Simulation summary

crystal  symmetry  system  functional  remark  result  experiment
SrNiLiGa  R3m  -  DFT-HSE06  -  lowest optical phonon at the zone centre (negative if imaginary) 73.55 cm⁻¹  -
15R-zinc monosulfide  -  +1.2% uniaxial strain along [11-20]  DFT-PBEsol  -  lowest optical phonon at the zone centre (negative if imaginary) 47.84 cm⁻¹; mean electronic relative permittivity 6.039; long-wavelength refractive index (mean over directions) 2.457  unstrained ZnS (phase not stated): electronic permittivity = 5.07 (300 K), refractive index = 2.4 (Ag-activated)
Rh₃PtAl₄  Pmmm  -  MACE-MPA-0 (machine-learned potential)  -  lowest optical phonon at the zone centre (negative if imaginary) 80.89 cm⁻¹  -
Sr2AlTaO6  I4/m  on the lattice of Sr2AlBiO6  DFT-HSE06  doubtful  lowest optical phonon at the zone centre (negative if imaginary) 48.01 cm⁻¹  -
Cd₂Si₂AsP₃  C2  on the lattice of Cd2Ge2AsP3  DFT-r2SCAN  -  lowest optical phonon at the zone centre (negative if imaginary) 67.02 cm⁻¹  -
HgZn₄Te₅  I-4m2  +2.4% shear strain between [100] and [001]  DFT-PBEsol  -  lowest optical phonon at the zone centre (negative if imaginary) 25.00 cm⁻¹  -
indium monochloride  Cmcm  +0.75% biaxial strain in the (001) plane  DFT-PBEsol  -  lowest optical phonon at the zone centre (negative if imaginary) 24.37 cm⁻¹  -
Ba₂MnZn₂As₂O₂  I4/mmm  -0.5% biaxial strain in the (001) plane  PET-OMat-S (machine-learned potential)  -  lowest optical phonon at the zone centre (negative if imaginary) 51.30 cm⁻¹  -
CsNaLi₂Te₂  P4mm  -  DFT-PBEsol  -  lowest optical phonon at the zone centre (negative if imaginary) 51.89 cm⁻¹; mean electronic relative permittivity 4.707; mean lattice thermal conductivity at 300 K 1.158 W/(m K); lattice thermal conductivity across the c axis at 300 K 1.463 W/(m K); lattice thermal conductivity along the c axis at 300 K 0.548 W/(m K); mean lattice thermal conductivity at 300 K with a single isotope of each element 1.167 W/(m K)  -
ScAlN₂  P4/nmm  at 4.5 GPa  DFT-PBEsol  -  lowest optical phonon at the zone centre (negative if imaginary) 191.9 cm⁻¹  -
Ti3Co  Immm  -  MEAM (force field)  doubtful: it relaxed to a cell whose proportions differ from the given one's by over 8%  lowest optical phonon at the zone centre (negative if imaginary) 123.1 cm⁻¹  -
TiPtHg  P4/nmm  -  DFT-HSE06  -  lowest optical phonon at the zone centre (negative if imaginary) 46.43 cm⁻¹  -
2H-tungsten(IV) selenide  P6₃/mmc  at 1 GPa  r²SCAN+D3(BJ)  -  lowest optical phonon at the zone centre (negative if imaginary) 25.65 cm⁻¹; mean lattice thermal conductivity at 300 K 41.23 W/(m K); lattice thermal conductivity across the c axis at 300 K 59.53 W/(m K); lattice thermal conductivity along the c axis at 300 K 4.636 W/(m K); mean lattice thermal conductivity at 300 K with a single isotope of each element 44.64 W/(m K)  WSe2 (P63/mmc) at ambient pressure: thermal conductivity = 2.45 W/(m K) (along c, 295 K, time-domain thermoreflectance), thermal conductivity = 40 W/(m K) (in the basal plane, 295 K, time-domain thermoreflectance)
CdHg2ZnS4  Cm  -1.5% uniaxial strain along [100], other dimensions held  DFT-r2SCAN  -  lowest optical phonon at the zone centre (negative if imaginary) 18.22 cm⁻¹  -
Al2Te5  Cmc21  +2% biaxial strain in the (001) plane  r²SCAN+D3(BJ)  -  lowest optical phonon at the zone centre (negative if imaginary) 17.00 cm⁻¹  -
BaGeS2  Pm  -  PET-OMAD-S (machine-learned potential)  -  lowest optical phonon at the zone centre (negative if imaginary) 85.73 cm⁻¹  -